Within DFT (PBEsol), a neutral vacant Cd site (Va$_{\mathrm{Cd}}$) in LiCdBO$_3$ (lithium cadmium borate) in P$\bar{6}$ (periodic cell with 36 atoms) (remark: doubtful) is found to have a net spin moment of the cell of 0.336 μB and a largest spin moment on one atom of 0.236 μB. Experiment gives Ca3SiO (Imma) a band gap of 0.87 eV (powder, diffuse reflectance). Within hybrid DFT (HSE06), Ca$_3$SiO in Imma is found to have a theoretical widest gap near the Fermi level of 0.581 eV and a theoretical gap between filled and empty levels of 0.581 eV. Experiment gives undoped CdAs2 (I4122) a band gap of 1.0 eV (approximate value, crystalline). Cu incorporated on the Cd sublattice (Cu$_{\mathrm{Cd}}$) in CdAs$_2$ (cadmium diarsenide) in I4$_1$22 (site fraction 1/8) was studied in hybrid DFT (HSE06), where its theoretical widest gap near the Fermi level equals 0.868 eV and its theoretical gap between filled and empty levels equals 0.000 eV. Cd incorporated on the Ca sublattice (Cd$_{\mathrm{Ca}}$) in CaMnF$_5$ in C2/c (site fraction 1/4) was studied in PBEsol+DMFT (remark: not the ground state), where its largest lasting moment of a d shell in the paramagnet equals 3.919 μB and its largest instantaneous moment of a d shell equals 3.967 μB. the MAX-phase Ti$_2$GaN (10$\bar{1}$0) surface (film 10.3 angstroms in thickness) was studied in DFT (r2SCAN), where its surface energy equals 2.68 J/m². Within DFT (r2SCAN), the β-strontium cyanamide (10$\bar{1}$0) surface (film 6.8 angstroms in thickness) is found to have a theoretical smallest direct gap of 2.307 eV. Within hybrid DFT (HSE06), MgCd$_2$STe$_2$ in Imm2 is found to have a theoretical band gap of 1.84 eV. Within PBEsol+D3(BJ), Cs incorporated on the K sublattice (Cs$_{\mathrm{K}}$) in ordered K$_{0.5}$Na$_{0.5}$C in Pnma (site fraction 1/8) (remark: doubtful: it includes the strain energy of another functional's geometry) is found to have a substitution energy of 0.27 eV. NbMo$_4$ in Fmmm was studied in hybrid DFT (HSE06) (remark: doubtful: it includes the strain energy of another functional's geometry), where its formation energy equals -0.04 eV per atom. Within hybrid DFT (HSE06), the Si$_3$CSn$_2$ (010) surface in Cm (film 3.8 angstroms in thickness) is found to have a theoretical smallest direct gap of 1.504 eV. the BaScAuS$_3$ (010) surface in P2$_1$/m (film 3.9 angstroms in thickness) was studied in hybrid DFT (HSE06), where its electron affinity equals 2.22 eV. The (100) surface of SrSeO$_3$ (strontium selenite) in Pnma (film 6.2 angstroms in thickness) was studied in r²SCAN+D3(BJ)-ATM, where its surface energy equals 0.42 J/m². Within DFT (PBEsol), Ir incorporated on the Nb sublattice (Ir$_{\mathrm{Nb}}$) in Cr3Si-type triniobium aluminide (site fraction 1/24) is found to have a density of states within about 0.4 eV of the Fermi level of 1.127 states/eV per atom. the La$_6$GaSn$_2$ (10$\bar{1}$0) surface in P$\bar{6}$2m (film 14.1 angstroms in thickness) was studied in DFT (r2SCAN), where its mean distance to the nearest neighbour equals 3.202 Å, its distance between the film's outermost nuclei equals 12.36 Å and its shortest distance between two atoms equals 3.096 Å. Within BLYP, the Na$_2$AgPO$_4$ (100) surface in I$\bar{4}$2m (film 12.1 angstroms in thickness) is found to have an electron affinity of 3.70 eV. Within DFT (r2SCAN), the Sc$_4$TiO$_4$Se$_4$ (100) surface in C2/m (film 13.1 angstroms in thickness) is found to have a surface energy of 0.91 J/m².